Q: What does r2SCANh give for Ba2GdInSe5 (Cmc21) (using the r2SCAN-rVV10 relaxed structure)?
A: The computed band gap is 2.11 eV.
Experiment gives Ba2GdInSe5 (Cmc21) a band gap of 2.24 eV (diffuse reflectance).

Task: estimate the HSE result for niobium iron antimonide half-Heusler.
Answer: computed band gap 1.26 eV
When it is measured, the band gap is 0.41 eV (room-temperature FTIR reflectance).

Q: What does r2SCAN+rVV10 give for orthorhombic Ag8Se6Sn (remark: it relaxed far from the starting structure)?
A: The computed band gap is 0.36 eV.
When it is measured, the optical gap is 0.83 eV (β', 295 K, absorption edge).

Q: What does G0W0@r2SCAN give for rock-salt strontium telluride (Fm-3m) (using the r2SCAN-rVV10 relaxed structure)?
A: The computed band gap is 3.30 eV.
In the lab, it shows a smallest direct gap of 3.6 eV (optical spectroscopy).